{"compound": "BaTiS3", "space_group": "C2/m", "system": "on the lattice of BaHfS3", "measured": "unstrained BaTiS3 (hexagonal room-temperature phase, P63cm): band gap = 0.3 eV (300 K, scanning tunnelling spectroscopy)", "method": "HSEsol", "theoretical energy gap [eV]": 0.78}
{"compound": "CdHg2Zn2Se5 (cadmium mercury zinc selenide)", "space_group": "R3m", "system": "on the lattice of CdHg2Zn2S5", "method": "mTASK", "theoretical energy gap [eV]": 1.10}
{"compound": "Ge4TeSe3", "space_group": "R3m", "method": "LDA", "formation enthalpy [eV per atom]": -0.19}
{"compound": "GaAl2As3 (gallium aluminum arsenide)", "space_group": "I-4m2", "system": "-1% uniaxial strain along [001]", "method": "optPBE-vdW", "atomic volume [Å3/atom]": 23.7}
{"compound": "InCrO2", "space_group": "R-3m", "system": "+1% biaxial strain in the (11-20) plane", "method": "MACE-MPA-0 (machine-learned potential)", "remark": "without LO-TO splitting", "maximum zone-center phonon frequency (no LO-TO splitting) [cm^-1]": 558}
{"compound": "CaPbTe2", "space_group": "R-3m", "method": "PBEsol", "atomic volume [Å3/atom]": 32.6}
{"compound": "V2TiWS8", "space_group": "Pmm2", "method": "rVV10", "remark": "without LO-TO splitting", "maximum zone-center phonon frequency (no LO-TO splitting) [cm^-1]": 398}
{"compound": "RbKSc2S4 (rubidium potassium scandium sulfide)", "space_group": "P-6m2", "method": "PBEsol", "theoretical energy gap [eV]": 1.66}